TiO2(B), -1% uniaxial strain along [010] by GFN1-xTB (tight binding) (remark: doubtful) → conduction-band effective mass 2.42 m_0 [experiment: unstrained TiO2 (anatase, I41/amd): electron mass 1 m_e (single crystal)]
NbCo6Ge6 (P6/mmm, hexagonal), on the lattice of NbRh6Ge6 by r²SCAN → density of states N(E) averaged over approximately E_F ± 0.4 eV 0.808 states/eV per atom
B3N2As (C2/m, monoclinic) by rev-vdW-DF2 → volume per atom 9.9 A^3/atom
B2NP (R3m, rhombohedral), -2% biaxial strain in the (0001) plane by LDA → volume per atom 8.3 A^3/atom
cubic SrTiO3, -2% uniaxial strain along [001] by GW (G0W0@LDA) → calculated direct gap E_g,dir 3.749 eV [experiment: unstrained SrTiO3 (cubic perovskite, Pm-3m): smallest direct gap 3.75 eV (Γ-Γ)]
HInO2 (Pmn21, orthorhombic) by SevenNet-l3i5 (machine-learned potential) → volume per atom 10.4 A^3/atom [experiment: volume 9.80 Å³/atom (diffraction)]
CoPtGeSi (Pmm2, orthorhombic) by PET-OMat-S (machine-learned potential) → bulk modulus B 174 GPa
PbSnAs2 (R3m, rhombohedral) by PET-OMAD-S (machine-learned potential) (remark: doubtful: it includes the strain energy of another functional's geometry) → heat of formation 0.06 eV/atom
YSc2InN4 (Pmm2), +2.4% biaxial strain in the (001) plane, other dimensions held by MS2 → calculated E_g 1.05 eV
PrAlSn (I41md, tetragonal) by PBE → cell length a 4.460 angstrom, cell length c 15.99 angstrom, calculated density 5.984 g/cm³, ⟨d_NN⟩ 2.885 angstrom, shortest center-to-vertex distance in the Al coordination polyhedron 2.621 angstrom, longest Al bond length in the first coordination shell 2.621 angstrom
CaGeP2 (P3m1, trigonal) by PBEsol (remark: doubtful) → density of states N(E) averaged over approximately E_F ± 0.2 eV 0.342 states/eV per atom
NbRu (R-3m, rhombohedral) by PBEsol → heat of formation 0.07 eV/atom
alpha-cristobalite-type CO2 (P41212, tetragonal), at 9 GPa by LDA → calculated direct gap E_g,dir 6.695 eV
wurtzite AlN (P63mc, hexagonal) by PBE → volume per atom 10.6 A^3/atom [experiment: volume 10.43 Å³/atom (diffraction)]
Cu2SnS3 (Cc), -2% biaxial strain in the (001) plane by PET-OMat-S (machine-learned potential) → strain energy 6.349 meV/atom, average in-plane stress (tensile positive) -2.525 GPa
ordered In0.25Ga0.75P (Pm, monoclinic) by SevenNet-0 (machine-learned potential) → volume per atom 22.1 A^3/atom
GdGa3O6 (C2/m, monoclinic) by HSEsol → magnetic moment 0.70 μ_B/atom
NaAg4Br5 (C2/m, monoclinic) by PBE → heat of formation -0.64 eV/atom
Cd3MgZn2O6 (P31m, trigonal), +1% uniaxial strain along [11-20], other dimensions held by PBEsol → calculated direct gap E_g,dir 0.275 eV
In2GaAlS6 (P-6m2) by PBEsol → volume per atom 20.6 A^3/atom
ordered CdSn0.5Ge0.5O3 (R3, rhombohedral) by HSE06@PBE → calculated direct gap E_g,dir 2.499 eV
NiTi2 (Fm-3m, cubic) by vdW-DF-C09 → density of states N(E) averaged over approximately E_F ± 0.2 eV 1.730 states/eV per atom
LaScO3 (P3m1, trigonal) by MACE-MPA-0+D3(BJ) (machine-learned potential) → lowest Γ-point phonon frequency excluding acoustic modes (imaginary reported as negative) 123.2 cm^-1
Ba2SrTi3O9 (Cmmm), at 10 GPa by PBEsol (remark: doubtful) → hole eff. mass (directional harmonic avg.) 1.091 m_0